First-principles data

ordered Ba0.5Sr0.5Cd (space group Fm-3m) (wavelength: 633, thickness: 10) was studied in PBE, from the optical spectrum, where its plasma energy of the free electrons equals 3.89 eV.
Within r2SCAN, from the optical spectrum, Ca2MgIn3 (space group P4/mmm) is found to have a plasma energy of the free electrons of 6.14 eV.
Within r2SCAN, from the optical spectrum, LiMg2Sb (space group Fm-3m) is found to have a plasma energy of the free electrons of 6.21 eV.
Within r2SCAN, from the optical spectrum, SrAu5 (space group P6/mmm) is found to have a plasma energy of the free electrons of 6.25 eV.
Within PBEsol, from the optical spectrum, RbZr3C2O2 (space group R-3m) (wavelength: 633, thickness: 10) is found to have a plasma energy of the free electrons of 3.70 eV.
Within PBEsol, from the optical spectrum, PtCuIn3Sn (space group Pmm2) (wavelength: 900, thickness: 10) is found to have a plasma energy of the free electrons of 6.44 eV.
Within PBEsol, from the optical spectrum, ScSn5 (space group Cmcm) (wavelength: 633, thickness: 10) is found to have a plasma energy of the free electrons of 5.85 eV.
Within r2SCAN+rVV10, from the optical spectrum, KBa(BH4)2 (space group R-3m) is found to have a plasma energy of the free electrons of 2.77 eV.
NaTa4O6 (space group P4/mmm) was studied in r2SCAN+rVV10, from the optical spectrum, where its plasma energy of the free electrons equals 3.41 eV.
Within r2SCAN, from the optical spectrum, Pt9Si (space group Cmmm) is found to have a plasma energy of the free electrons of 5.88 eV.
Within r2SCAN, from the optical spectrum, Sc2In6SnC (space group R-3m) is found to have a plasma energy of the free electrons of 5.46 eV.
Within r2SCAN, from the optical spectrum, Li2BaBi2 (space group P4/nmm) (wavelength: 633, thickness: 10) is found to have a plasma energy of the free electrons of 4.35 eV.
In experiments on Ca2N (R-3m), the plasma energy is 2.78 eV (Drude-Lorentz fit to reflectivity). Ca2N (space group R-3m) (wavelength: 1550, thickness: 10) was studied in PBEsol, from the optical spectrum, where its plasma energy of the free electrons equals 2.69 eV.
CaTaN2 (space group Fd-3m) was studied in r2SCAN, from the optical spectrum, where its plasma energy of the free electrons equals 4.27 eV.
BaBeBP2 (space group Pmc2_1) was studied in r2SCAN, from the optical spectrum, where its plasma energy of the free electrons equals 2.63 eV.
Within r2SCAN, from the optical spectrum, NaRaNiGe (space group Cmcm) is found to have a plasma energy of the free electrons of 2.71 eV.
Ti2NbAu (space group P4_2/mmc) was studied in r2SCAN+rVV10, from the optical spectrum, where its plasma energy of the free electrons equals 3.13 eV.
Within r2SCAN+rVV10, from the optical spectrum, TaTeS (space group P3m1) is found to have a plasma energy of the free electrons of 3.92 eV.
Within PBEsol, from the optical spectrum, BaCd2In2 (space group I4/mmm) (wavelength: 300, thickness: 10) is found to have a plasma energy of the free electrons of 5.42 eV.
rhombohedral molybdenum diboride was studied in r2SCAN, from the optical spectrum, where its plasma energy of the free electrons equals 6.28 eV.
Li2CuGe (space group Fm-3m) was studied in r2SCAN, from the optical spectrum, where its plasma energy of the free electrons equals 7.60 eV.
NiS (nickel monosulfide) (space group R3m) was studied in r2SCAN, from the optical spectrum, where its plasma energy of the free electrons equals 2.68 eV.
Within r2SCAN+rVV10, from the optical spectrum, ZnBN (space group R-3m) is found to have a plasma energy of the free electrons of 4.37 eV.
Within r2SCAN, from the optical spectrum, Ti2WMo3Re4 (space group R-3m) is found to have a plasma energy of the free electrons of 4.40 eV.
Within r2SCAN, from the optical spectrum, B2 TiPt (space group Pm-3m) is found to have a plasma energy of the free electrons of 6.28 eV.
Within PBEsol, from the optical spectrum, ScTiSi (space group P4/nmm) (wavelength: 633, thickness: 10) is found to have a plasma energy of the free electrons of 2.86 eV.
Within r2SCAN, from the optical spectrum, LiCuAl2 (space group P4/mmm) is found to have a plasma energy of the free electrons of 7.78 eV.
Within PBEsol, from the optical spectrum, CaAu2 (space group I4/mmm) (wavelength: 633, thickness: 10) is found to have a plasma energy of the free electrons of 4.91 eV.
MgCu2Ge (space group Fm-3m) was studied in r2SCAN, from the optical spectrum, where its plasma energy of the free electrons equals 4.97 eV.
Within r2SCAN, from the optical spectrum, Ba2TiNbO5S (space group P4mm) (wavelength: 633, thickness: 10) is found to have a plasma energy of the free electrons of 2.23 eV.
ScVPt6 (space group Fm-3m) was studied in r2SCAN, from the optical spectrum, where its plasma energy of the free electrons equals 4.29 eV.
Y3Cu4Ge4 (space group Immm) (wavelength: 300, thickness: 10) was studied in PBEsol, from the optical spectrum, where its plasma energy of the free electrons equals 3.15 eV.